Calculated properties

- Mg$_2$Zn$_3$Se$_5$ [I$\bar{4}$m2, No. 119]: DFT-HSE06 calculated E$_g$ (direct) 2.736 eV
- Zn$_2$SnSiN$_4$ [Pmn2$_1$, No. 31], Bi-for-Si substitution, 1 out of 4: r²SCAN+rVV10 total spin magnetic moment of the cell 0.926 Bohr magnetons, maximum local spin moment 0.179 Bohr magnetons
- Ti2WRu [P4/mmm], (110) surface, 6.5 Å film: MS0 DOS within ~0.2 eV of E$_F$ 1.431 states/eV per atom
- Zr$_2$TiN(11$\bar{2}$0) surface [P6$_3$/mmc, No. 194], 7.9 Å thick film: HISS (remark: doubtful: it includes the strain energy of another functional's geometry) surface energy per unit area 2.2 J m⁻²
- Al$_5$N$_2$PSbAs [Cm, No. 8]: optB88-vdW DOS within ~0.4 eV of E$_F$ 0.169 states/eV per atom
- HfSnPtSe$_6$ [Cm, No. 8]: r²SCAN+D3(BJ) average volume per atom 24 Å³ per atom
- CaSnGeP$_2$ [R3m, No. 160]: DFT-HSE06 median energy of optical excitations 2.984 eV
- CrRu$_3$ [Imm2, No. 44]: DFT-PBEsol DOS within ~0.2 eV of E$_F$ 0.983 states/eV per atom, mean Fermi velocity ⟨v$_F$⟩ 4.113 10⁵ m/s
- LaPtAs(110) surface [I4$_1$md, No. 109], 4.5 Å thick film: DFT-HSE06 DOS within ~0.2 eV of E$_F$ 0.271 states/eV per atom
- Mn5Ir [P-62m], (10-10) surface, 7.6 Å film: HISS work function 4.6 eV
- HfZr$_2$S$_2$Te$_4$ [Cm, No. 8]: HSE12s DOS within ~0.4 eV of E$_F$ 0.146 states/eV per atom
- NaAuSe2 [P21/c], neutral He interstitial, 32-atom cell, from the pure elements: SevenNet-l3i5+D3(BJ) (machine-learned potential) E$_{form}$ 0.2 eV
- Ti2S3 [R-3], Ru substituting for Ti (site 2 of 3), 1 in 12: DFT-r2SCAN DOS within ~0.4 eV of E$_F$ 0.580 states/eV per atom
- MoRhP(010) surface [Pnma, No. 62], 3.9 Å thick film: r²SCAN+rVV10 work function 4.5 eV
- Al$_4$PN$_3$ [Pm$\bar{3}$m, No. 221]: vdW-DF3-opt2 harmonic mean of the directional hole effective masses 0.426 mₑ
- SrNb$_2$O$_6$ [C2/m, No. 12], N-for-O substitution (site 1 of 3), 1 out of 18: DFT-HSE06 (remark: doubtful) calculated largest energy gap near the Fermi level 2.158 eV [measured: undoped SrNb2O6 (P21/c): band gap 4.18 eV (powder, UV-vis diffuse reflectance absorption edge)]